Calculated properties

| formula | space group | system | theory | remark | result | experimental value |
|---|---|---|---|---|---|---|
| tetragonal bismuth | I4/mmm | - | PBEsol | - | atomic volume 30.2 A^3/atom | Bi (R-3m): volume = 35.39 Å³/atom (diffraction) |
| tetragonal Pt2CdCu | P4/mmm | - | r2SCAN | - | computed band gap Eg 0.00 eV | - |
| B3 aluminum arsenide | - | +2% equibiaxial strain in (111), other strain components zero | HSE06 | - | computed Eg^dir 2.427 eV | unstrained AlAs (zincblende, F-43m): smallest direct gap = 2.95 eV (300 K) |
| hexagonal ZrNi2Sn | P63/mmc | at the lattice parameters of ZrNi2Al | r2SCAN | - | phonon-induced electrical resistivity parallel to the basal plane at 300 K 21.39 μΩ cm; phonon-limited resistivity along the c axis at 300 K 71.84 μΩ cm; electron-phonon coupling parameter 0.364; electron mean free path (EMFP) at 300 K 6.708 nm | - |
| monoclinic ordered Cd0.25Hg0.25Zn0.5Te | Cm | +2% [100] uniaxial strain, lateral dimensions fixed | PBEsol | - | lowest ω_opt(Γ) (< 0 if imaginary) 26.32 cm^-1 | - |
| triclinic Mg2Zn3CdSe4Te2 | P1 | - | optB88-vdW | doubtful: it includes the strain energy of another functional's geometry | ΔEf -0.79 eV per atom | - |
| monoclinic LuInSb2O8 | Cm | - | PBEsol | - | Debye temperature ΘD from the average sound velocity 333.8 K | - |
| monoclinic K2CaI4 | C2/m | - | SevenNet-l3i5+D3(BJ) (machine-learned potential) | doubtful: it relaxed to a cell whose proportions differ from the given one's by over 8% | bulk modulus K 14 GPa | - |